Computed values

Compound & Space group & System & Theory & Remark & Result & observed \\
\hline
monoclinic In20Zn11MgLi4Te8Se36 & C2 & - & HSE06 & - & calculated energy band gap 1.75 eV & - \\
CaLa2Sb2Te3 & P4/nmm & - & r2SCAN+rVV10 & - & heat of formation -1.59 eV atom⁻¹ & - \\
monoclinic Mg12TeS11 & P2_1/m & - & r2SCAN & - & net magnetization 0.00 Bohr magnetons per atom & - \\
trigonal CdZr2B3 & P-3m1 & - & r2SCAN & - & shear modulus 88 GPa; modulus of elasticity 220 GPa & - \\
monoclinic GaCl3 & P2_1/c & - & optB86b-vdW & - & theoretical density 2.71 g cm⁻³; E_hull (compound itself excluded from the hull) -202 meV atom⁻¹ & GaCl3 (phase not stated): density = 2.47 g/cm³ (solid) \\
double perovskite UZnSr2O6 & - & - & r2SCAN & - & compression modulus 127 GPa & - \\
trigonal Mg6Bi2O9 & P-3 & - & DD-RSH-CAM with spin-orbit coupling & - & calculated energy band gap 5.10 eV & - \\
triclinic Zr15Bi16AgO56 & P1 & - & r2SCAN & - & theoretical density 7.27 g cm⁻³; E_hull (compound itself excluded from the hull) 34 meV atom⁻¹; cohesive energy 5.70 eV atom⁻¹ & - \\
orthorhombic Ca3B2N4 & Cmce & - & r2SCAN & - & compression modulus 93 GPa & - \\
Cs2HfO3 & Cmcm & - & r2SCAN+rVV10 & - & theoretical density 6.48 g cm⁻³; E_hull (compound itself excluded from the hull) -82 meV atom⁻¹; cohesive energy 5.56 eV atom⁻¹ & - \\
CaCu5-type Ni5La & - & - & r2SCAN & - & V/N 14.0 A^3/atom & volume = 14.42 Å³/atom (diffraction) \\
orthorhombic Sn2Ag2SrCl8 & Pnn2 & - & r2SCAN+rVV10 & - & shear modulus 5 GPa; modulus of elasticity 14 GPa & - \\
RbNaDy2O4 & R-3m & - & r2SCAN & - & ionisation energy of a hydrogen-like donor 99.25 meV; hydrogenic donor radius 5.4 Å; static dielectric constant for point-charge screening 14.0 & - \\
orthorhombic Ru3RhTl4O14 & Pmna & - & r2SCAN & the magnetic order is undecided & maximum local magnetic moment 1.23 Bohr magnetons; μ_0M_s 0.00 T; spin polarization ratio at the Fermi energy (absolute value) 0.00 %; magnetic energy difference ΔE = E_other − E_FM (lowest-energy other order) -10 meV per magnetic atom & - \\
cubic Ru7Hf4As6 & Im-3m & (321)-oriented surface & r2SCAN & - & E_surf 1.81 J m-2 & - \\
tetragonal YLiSi & P4/nmm & - & vdW-DF-cx & - & V/N 19.7 A^3/atom & - \\